DFT results

* Sb1 Sc1 Se2 Te1, two-dimensional crystal: HSEsol theoretical widest gap in the density of states around E$_{F}$ 1.481 eV, theoretical gap between the highest occupied and lowest unoccupied levels 1.481 eV
* Co1 Ge4 Hf1 Pd5 (Amm2, #38): WC (remark: doubtful: it includes the strain energy of another functional's geometry) mixing energy relative to Co$_{6}$HfGe$_{4}$ and Pd$_{6}$HfGe$_{4}$ in the P$\bar{6}$m2 structure 14.94 meV atom⁻¹
* Cd1 S6 Te2 Zn7 (P3m1, #156), V$_{S}^{0}$ (site 6 of 6), supercell size: 48 atoms, reference: pure elements: vdW-DF2 (remark: doubtful: it includes the strain energy of another functional's geometry) formation energy E$_{f}$ 2.80 eV
* Ag1 S4 Y1 Zr1 (Imma, #74), V$_{S}^{0}$ (next to 1 Ag, 1 Y and 2 Zr), supercell size: 28 atoms, reference: pure elements: DFT-LDA (remark: doubtful: it includes the strain energy of another functional's geometry) formation energy E$_{f}$ 3.92 eV
* Zn3 Zr2(1 0 0) surface (P4/mbm, #127), 6.5 Å thick: HSE06 hybrid DFT theoretical energy band gap 0.00 eV
* WReSe4 (Pmmn): DFT-LDA density of states within about 0.4 eV of the Fermi energy 0.383 states/eV per atom
* B1 Cr1 F6 Tl1 (P1, #1): DFT (PBEsol) volume per atom 17.6 Å3/atom
* C1 Mn2 Zn1(10$\bar{1}$0) surface (P6$_{3}$/mmc, #194), 7.3 Å thick: DFT (PBEsol) surface energy σ 2.55 J m-2
* Ag6 Au5 Ga1(0 0 1) surface (Immm, #71), 11.9 Å thick: r2SCAN+SOC (remark: doubtful: it includes the strain energy of another functional's geometry) surface energy σ 1.04 J m-2
* Sc2FeZnC (C2/m): PBEsol+SOC density of states within about 0.4 eV of the Fermi energy 0.415 states/eV per atom
* chalcopyrite magnesium silicon arsenide, Hf$_{Mg}$, 1/10 substitution: HSEsol theoretical widest gap in the density of states around E$_{F}$ 1.135 eV, theoretical gap between the highest occupied and lowest unoccupied levels 0.225 eV, total spin moment per cell 2 Bohr magnetons, maximum local spin moment 0.696 Bohr magnetons [experiment: undoped MgSiAs2 (I-42d): optical gap 1.83 eV (at an unstated temperature)]
* Mo1 Nb1 S8 W2 (Imm2, #44), Bi$_{W}$, 1/4 substitution: HSE06+D3(BJ) density of states within about 0.4 eV of the Fermi energy 0.280 states/eV per atom
* Au4Cu5 (I4/mmm), Zn substituting for Cu (next to 6 Au and 6 Cu), 1 in 15: DFT (PBEsol) substitution energy -0.45 eV
* Si3 V1 W4(1 0 1) surface (I4/mcm, #140), 8.6 Å thick: r2SCAN meta-GGA vacuum work function 4.49 eV
* Tl2VCl5F (I4mm): DFT (PBEsol) volume per atom 23.9 Å3/atom
* Ti4NbCo5 (P4/mmm), (110) surface, 8.2 Å film: DFT (PBEsol) vacuum work function 4.22 eV
* MnNiZn3Cd3 (Amm2): rev-vdW-DF2 net magnetic moment μ 0.39 Bohr magnetons per atom
* Ru2Ni2Cu3 (R3m), (11-20) surface, 5.1 Å film: HISS (remark: doubtful: it includes the strain energy of another functional's geometry) surface energy σ 2.16 J m-2
* Al3 Co2 Hf3 Rh1 (P31m, #157), V$_{Hf}^{0}$, simulation box of 27 atoms: r2SCAN meta-GGA density of states within about 0.4 eV of the Fermi energy 0.656 states/eV per atom
* N5 Sc4 Zr1 (Immm, #71): HSE12s density of states within about 0.2 eV of the Fermi energy 0.124 states/eV per atom
* Ba1 F1 S1(1 0 0) surface (C2/m, #12), 8.8 Å thick: HSE06 hybrid DFT surface energy σ 0.62 J m-2
* Br4 Ca1 Rb2(0 1 0) surface (C2/m, #12), 10.8 Å thick: r2SCAN+rVV10+SOC (remark: doubtful: it includes the strain energy of another functional's geometry) surface energy σ 0.35 J m-2
* eulytite (bismuth orthosilicate), Li$_{Bi}$, 1/8 substitution: r2SCAN meta-GGA unit-cell parameter a 10.25 Å, average distance from the dopant site to its 3 nearest neighbors 2.027 Å, ΔV$_{atom}$/V$_{atom}$ -1.801 %
* Hf1 Ni2 Si2 (I4/mmm, #139): DFT (PBEsol) density of states within about 0.4 eV of the Fermi energy 0.555 states/eV per atom